We ran PBEsol on Ba₂LaSbO₆ [C2/m] and found that its calculated band gap is 3.97 eV.
We ran PBEsol on Ag₂Cu₃AuSn₂ [Pm] and found that its calculated band gap is 0.00 eV.
We ran PBE0 on Cu₂WS₄ [P-42m] (+3% biaxial strain in the (001) plane) and found that its calculated band gap is 2.85 eV. In experiments on unstrained Cu2WS4 (I-42m), the band gap is 2.1 eV (powder, diffuse reflectance).
We ran PBEsol on Ta₂Al₃C₄ [P6₃/mmc] and found that its calculated band gap is 0.00 eV.
When YErV₂O₈ [I-4] (+3% biaxial strain in the (001) plane, other dimensions held) is calculated with PBEsol, the calculated band gap is 0.63 eV.
We ran GW (G₀W₀@PBE) on Zn₂SSe [P-4m2] (+3% biaxial strain in the (100) plane) and found that its calculated band gap is 2.12 eV.
When V₂Ir₃Cu₃ [P-4m2] is calculated with BLYP, the calculated band gap is 0.00 eV.
When Ga₂PAs [R3m] (on the lattice of In2PAs) is calculated with PBE0, the calculated band gap is 0.44 eV. Experiment gives unstrained Ga2PAs (alloy, F-43m) a band gap of 2.0 eV (300 K).